Computed values

Compound	Space group	System	Functional	Remark	Result	experiment
GaAl4As2Sb3	R3m, no. 160	substitutional phosphorus on the antimony site (next to 3 Al and 1 Ga), 1 in every 12 substituted	HSE06	-	computed largest energy gap near the Fermi level 1.057 eV; computed occupied-unoccupied gap 1.057 eV	-
ScZrPd4Ga2	P-6m2, no. 187	substitutional gold on the palladium site (next to 3 Ga, 4 Pd, 3 Sc and 1 Zr), 1 in every 16 substituted	r²SCAN+SOC	doubtful: it includes the strain energy of another functional's geometry	substitution energy E_sub 0.25 eV	-
TiSi2-type TiGe2(001) surface	-	6.5 Å thick layer	r²SCAN+rVV10	-	computed band gap 0.00 eV	bulk TiGe2 (Fddd): band gap 0 eV (metallic, no gap)
MgCd2Se3	Imm2	(010) surface, 6.4 Å film	HSE06	-	γ_surf 0.36 J/m^2	-
Ca4MgCo3S8	Fmm2, no. 42	-	r2SCAN	-	Co–neighbour distance averaged over the 5 closest atoms 2.337 Å	-
BaFeO3	Pm-3m, no. 221	-	HSE06	-	maximum atom-resolved spin moment 3.711 Bohr magnetons	-
HfTiIr4Zn2	I-4m2	-	LDA	-	electronic density of states near the Fermi level (within about 0.4 eV) 0.413 states/eV per atom	-
La2TiIr4P3	P-4m2, no. 115	neutral argon interstitial defect, 30-atom supercell, referenced to the pure elements	PBEsol	-	formation energy E_f 8.69 eV	-
K2ThAu2Te4	C2/m, no. 12	-	MS-B86bl	-	electron band mass 0.60 m_0	-
Li5ReN4	Pmmn, no. 59	-	PBEsol	-	computed minimum vertical band gap 2.894 eV	-
MgMnBi2S4Br2(100) surface	C2/m, no. 12	12.5 Å thick layer	r²SCAN+SOC	not the ground state	maximum atom-resolved spin moment 4.433 Bohr magnetons; largest orbital moment magnitude on any atom 0.003 Bohr magnetons	-
Fe2Pd3Au(110) surface	P4/mmm, no. 123	7.7 Å thick layer	PBEsol	-	electronic density of states near the Fermi level (within about 0.2 eV) 0.812 states/eV per atom; maximum atom-resolved spin moment 3.185 Bohr magnetons	-
TaSi2C3	Cm, no. 8	substitutional scandium on the tantalum site (site 2 of 2), 1 in every 6 substituted	r2SCAN	-	substitution energy E_sub -1.39 eV	-
Hg8Zn4Se6Te3S3	Cm	-	PBEsol	-	alloy formation enthalpy from the P3m1 parent compounds Hg4Zn2Se3Te3 and Hg4Zn2Se3S3 3.162 meV per atom	-
BaMg2AgGe	I4mm, no. 107	substitutional tin on the germanium site, 1 in every 5 substituted	HSE06	-	electronic density of states near the Fermi level (within about 0.4 eV) 0.368 states/eV per atom	-
Mg2HgSe3	Cc, no. 9	-	PBEsol	-	average volume per atom 27.0 Å^3/atom	-
CoTe2(110) surface	C2/m, no. 12	10.0 Å thick layer	HSE12s	-	computed band gap 0.00 eV	bulk CoTe2 (Pnnm): band gap 0 eV (a metal, no gap)
GeBi2Se4	R-3m, no. 166	freestanding sheet, 2 ML	r2SCAN	-	CBM depth below vacuum 4.81 eV	-
TaMo3S3Se5	P3m1, no. 156	neutral selenium-on-molybdenum antisite (site 2 of 3), 36 atoms/cell	r²SCAN+rVV10	-	electronic density of states near the Fermi level (within about 0.4 eV) 0.293 states/eV per atom	-
ScCuIn	P31m, no. 157	neutral indium-on-scandium antisite, 27 atoms/cell	PBEsol	-	electronic density of states near the Fermi level (within about 0.4 eV) 0.458 states/eV per atom	-
AuNi5Te8	I-4m2	-	r²SCAN+rVV10	-	electronic density of states near the Fermi level (within about 0.4 eV) 0.589 states/eV per atom	-
Y4ZnGa3	Pmm2	neutral Zn-on-Y antisite (next to 6 Ga and 1 Zn), 32-atom cell, from the pure elements	HSE06	doubtful: it includes the strain energy of another functional's geometry	formation energy E_f 1.95 eV	-
In2Ga2S3Se	Cm, no. 8	-	rev-vdW-DF2	-	formation energy per atom -0.61 eV atom⁻¹	-
Al6PAs2Sb3	Cm, no. 8	-	HSE06	-	computed band gap 1.56 eV	-